1. B4Ir3La2Ru2 in Fmmm, orthorhombic: r2SCAN meta-GGA K0 205 GPa
2. L12 Ir3Ti in Pm-3m, cubic: r2SCAN meta-GGA K0 320 GPa
3. BaP2RhTi in I-4m2, tetragonal: r2SCAN meta-GGA K0 80 GPa
4. La-327 in I4/mmm, tetragonal: r2SCAN+U K0 173 GPa [measured: La3Ni2O7 (bilayer Ruddlesden-Popper (2222), Cmcm): bulk modulus 143.6 GPa (single crystal, high-pressure single-crystal XRD)]
5. Pd5SnTe in P4/mmm, tetragonal: r2SCAN meta-GGA K0 136 GPa
6. Ba2Pd6GaP in R-3m: r2SCAN meta-GGA K0 92 GPa
7. FeLaNiSi2 in I-4m2, tetragonal: r2SCAN meta-GGA K0 111 GPa
8. OSc4Zr in C2/c, monoclinic: r2SCAN meta-GGA K0 84 GPa
9. CuRh2Y3 in P4/mmm, tetragonal: r2SCAN meta-GGA K0 98 GPa
10. C7H6N2O8 in C2, monoclinic: r2SCAN+rVV10 K0 19 GPa
11. NbZn2 in Fd-3m: r2SCAN meta-GGA K0 156 GPa
12. Zr2Ni2Cu in Immm: r2SCAN meta-GGA K0 154 GPa
13. C9H18N4O6 in P1, triclinic: r2SCAN+rVV10 K0 21 GPa
14. Sb2SnZr6 in P-62m, hexagonal: r2SCAN meta-GGA K0 116 GPa
15. Al16Ru7Zr6 in Fm-3m, cubic: r2SCAN meta-GGA K0 158 GPa
16. Pd2HfF8 in C2/m: r2SCAN meta-GGA K0 51 GPa